First-principles data

Compound  Space group  System  experiment  Functional  Remark  Result
Ba2Si  Fm-3m, no. 225  +1.5% biaxial strain in the (001) plane  -  DFT-PBE  -  V/N 43.8 A^3/atom
L12 AuCu3  Pm-3m  -  volume = 13.08 Å³/atom (diffraction)  DFT-PBE  -  V/N 13.5 A^3/atom
NbReSe2Te2  P3m1, no. 156  -  -  vdW-DF-cx  doubtful: it includes the strain energy of another functional's geometry  formation enthalpy -0.25 eV atom⁻¹
ordered GaTe0.5Se0.5  P-6m2, no. 187  at 2 GPa  -  PBE+D3(BJ)  -  softest optical mode frequency at q = 0 (negative if unstable) 28.30 cm^-1
Cu2CoF6  P-3m1, no. 164  -  -  PBE+U  -  formation enthalpy -1.92 eV atom⁻¹
SrCdVO4  I4mm, no. 107  -  -  PET-OMat-S (machine-learned potential)  doubtful: it relaxed to a cell whose proportions differ from the given one's by over 8%  softest optical mode frequency at q = 0 (negative if unstable) -66.55 cm^-1
anti-NiAs-type NbN  -  +0.8% biaxial strain in the (0001) plane  unstrained NbN (P63/mmc): volume = 10.55 Å³/atom (diffraction)  DFT-PBEsol  -  V/N 10.6 A^3/atom
rock-salt ZrN  Fm-3m, no. 225  +1.5% biaxial strain in the (001) plane, other dimensions held  -  DFT-PBE  -  softest optical mode frequency at q = 0 (negative if unstable) 435.8 cm^-1
Zr2Nb2MoC5  R-3m, no. 166  +3% biaxial strain in the (11-20) plane  -  MACE-MPA-0 (machine-learned potential)  -  strain energy 34.15 meV atom⁻¹; mean in-plane stress σ∥ (positive = tensile) 14.69 GPa
SiO2  C2/c, no. 15  -  volume = 17.22 Å³/atom (diffraction)  SevenNet-0 (machine-learned potential)  -  V/N 15.8 A^3/atom
ZnHfF6  Fm-3m, no. 225  -2.4% biaxial strain in the (110) plane  -  DFT-PBEsol  -  V/N 15.8 A^3/atom
As2S3  P-1, no. 2  -0.75% uniaxial strain along [100]  -  PBE+D3(BJ)  -  CBM effective mass 0.60 m0
AgFeAlF6  P42nm  -  -  PBE+U  -  V/N 13.2 A^3/atom
ordered Ga0.5Al0.5P  R3m, no. 160  +3.6% biaxial strain in the (0001) plane  -  DFT-PBEsol  -  V/N 21.4 A^3/atom
Ti3N2O3  Cmc21, no. 36  +2.4% biaxial strain in the (001) plane  -  AM05  -  directionally averaged hole effective mass (harmonic mean) 1.445 m0
ordered Sn0.5Ge0.5C2  P3m1, no. 156  -  -  DFT-PBEsol  -  formation enthalpy 1.16 eV atom⁻¹
Sn4ZnS5  I4/mmm, no. 139  -  -  BLYP  -  directionally averaged hole effective mass (harmonic mean) 0.274 m0
ZrPd5  F-43m, no. 216  -  -  PW91  -  calculated E_gap 0.00 eV
Bi4PO4I  C2/m, no. 12  +0.75% biaxial strain in the (001) plane  -  DFT-PBEsol  -  lattice parameter along the a axis 12.80 Å; b-axis lattice constant 3.890 Å; lattice constant c 8.096 Å; density ρ 9.035 g/cm³; average nearest-neighbour interatomic distance 2.426 Å; shortest O–X distance (X in the first shell) 2.215 Å
ordered PtGe0.25Si0.75  Pm, no. 6  +0.5% uniaxial strain along [010]  -  MACE-MPA-0 (machine-learned potential)  -  strain energy 0.151 meV atom⁻¹; applied uniaxial stress (σ > 0 for tension) 0.617 GPa
Co2PtNi  Cmmm  -0.75% uniaxial strain along [001]  -  PET-OMat-S (machine-learned potential)  -  V/N 12.2 A^3/atom
ZrSi5C6  P31m, no. 157  -  -  WC  -  V/N 11.2 A^3/atom
ordered Sc0.5Al0.5N  P4/mmm, no. 123  -  -  LDA (VWN)  -  calculated E_gap 0.56 eV
Ta3WC2  P-3m1, no. 164  P-3m1 order with 12% unlike pairs  -  PET-MAD-S 1.6 (machine-learned potential)  -  V/N 13.5 A^3/atom
NaAlTe2  P3m1  -  -  SevenNet-0 (machine-learned potential)  -  formation enthalpy -0.57 eV atom⁻¹
LaCo2Bi2O7  Cmc21, no. 36  -  -  DFT-r2SCAN  -  largest on-site spin moment 2.840 μ_B
EuCu5In  R-3m  -  volume = 16.35 Å³/atom (293 K, diffraction)  PBE+U  -  V/N 16.7 A^3/atom
Fe3Sn  Fm-3m  -  Fe3Sn (P63/mmc): saturation moment per atom = 1.7 μB (single crystal, 2 K, SQUID magnetometry)  r2SCAN+rVV10  -  net magnetic moment μ 1.80 μB/atom
B1 CrN  -  -3% uniaxial strain along [111]  -  SevenNet-0 (machine-learned potential)  not the ground state  strain energy -2.056 meV atom⁻¹; applied uniaxial stress (σ > 0 for tension) 2.398 GPa
NaCuI2  R-3m  -  -  DFT-r2SCAN  -  V/N 27.9 A^3/atom
ordered Sn0.25Ge0.75  P3m1, no. 156  -1.2% uniaxial strain along [0001]  -  DFT-PBEsol  -  strain energy 1.483 meV atom⁻¹; applied uniaxial stress (σ > 0 for tension) -1.388 GPa
GdCu8P4  I4/m, no. 87  -  -  PBE+U  -  lattice parameter along the a axis 9.902 Å; lattice constant c 3.828 Å